First-principles data

Formula  Symmetry  Case  Functional  Remark  Result  experiment
AgSbO3  C2/m  -  DFT (r2SCAN)  -  ρ_calc 6.520 g/cm3; mean NN distance 2.064 Å; a-axis lattice constant 5.392 Å; unit-cell parameter b 9.200 Å; c 6.249 Å; cell angle beta (conventional cell) 114.2 deg  -
Cd2OTe  Pnma  -  hybrid DFT (HSE06)  -  theoretical VBM–CBM gap 0.00 eV  -
zinc-blende BP  F-43m  +3% shear strain between [001] and [110]  PET-OMat-S (machine-learned potential)  -  average lattice thermal conductivity at 300 K 414.4 W/m·K; isotopically pure lattice thermal conductivity κ_pure at 300 K, averaged over x, y and z 463.8 W/m·K  unstrained BP (F-43m): thermal conductivity = 350 W/(m K) (300 K)
tetragonal Ba3PtO4  I4/mmm  -0.5% biaxial strain parallel to (001)  BEEF-vdW  without LO-TO splitting  highest-frequency Γ mode without LO–TO splitting 594 cm-1  -
orthorhombic ordered Ga0.5Al0.5BAs2  Amm2  -  rSCAN  -  directional harmonic mean hole mass ⟨1/mh*⟩⁻¹ 0.199 mₑ  -
LiYS2  I-42d  -  hybrid DFT (HSE06)  -  theoretical VBM–CBM gap 3.94 eV  -
monoclinic TlLiCd3O4  Cm  cell parameters taken from CsLiCd3O4  DFT (r2SCAN)  -  lowest ω_opt(Γ) (< 0 if imaginary) -37.35 cm-1  -
rhombohedral HfZrCSe  R3m  -  DFT-PBEsol  -  lowest ω_opt(Γ) (< 0 if imaginary) 151.5 cm-1  -
hexagonal ScAuO2  P6_3/mmc  -  hybrid DFT (HSE06)  -  theoretical VBM–CBM gap 3.01 eV  -
trigonal V2Fe  P-3m1  pressurized to 2.5 GPa  HSEsol  -  lowest ω_opt(Γ) (< 0 if imaginary) 271.6 cm-1  -
Hf6O  P-31m  on the lattice of Ti6O  hybrid DFT (HSE06)  -  lowest ω_opt(Γ) (< 0 if imaginary) 103.6 cm-1  -
ZnTiN2  I-42d  -  DFT (r2SCAN)  -  electron effective mass m* 0.73 mₑ  -
tetragonal La4Zr4Bi3Pb  I4mm  -  DFT (r2SCAN)  -  E_form -0.68 eV per atom  -
tetragonal Ni3Sn  I4/mmm  -3% biaxial strain parallel to (110)  PET-MAD-S 1.6 (machine-learned potential)  without LO-TO splitting  highest-frequency Γ mode without LO–TO splitting 275 cm-1  -
monoclinic ordered Mo0.5W0.5Se1.75S0.25  Cm  -1% [001] uniaxial strain  r2SCAN+rVV10+SOC  -  theoretical VBM–CBM gap 0.91 eV  -
tetragonal LaLuH4  P4/mmm  (1,1) superlattice  PBEsol+SOC  doubtful: it includes the strain energy of another functional's geometry  E_form -0.69 eV per atom  -